First-principles data

formula	symmetry	case	functional	result	observed
CsI	Fm-3m	-	DFT-PBE	formation energy from the elements -1.57 eV/atom	CsI (Pm-3m): formation enthalpy -337 kJ/mol (298 K)
NaMgAs	P4/nmm	-	DFT-PBE	volume 23.4 Å³ per atom	volume 23.18 Å³/atom (diffraction)
lutetium rhodium boride LuRh2B2	Fddd, orthorhombic	-	DFT-PBE	density ρ 9.45 g/cc; decomposition energy (negative if stable) 104 meV atom⁻¹; cohesive energy (E_coh) 6.25 eV/atom; total density of states (TDOS) at EF 0.39 per eV per atom	-
lithium beryllium fluoride Li3BeF5	P21, monoclinic	-	DFT-r2SCAN	volume 10.3 Å³ per atom	-
sodium magnesium chloride NaMgCl3	R-3, rhombohedral	-	r²SCAN+rVV10	formation energy from the elements -2.19 eV/atom	-
cubic Tl2SiF6	-	-	DFT-HSE06	theoretical lowest direct bandgap 6.25 eV; density ρ 5.66 g/cc; decomposition energy (negative if stable) -58 meV atom⁻¹	density 5.72 g/cm³
manganese tantalum sulfide MnTa3S6	P6322, hexagonal	transition: Curie	PBE force theorem	Curie-Weiss temperature ΘCW from force-theorem exchange parameters 15 K	-
C4 Cu1 N3	R-3c, rhombohedral	-	r²SCAN+rVV10	formation energy from the elements 0.55 eV/atom	-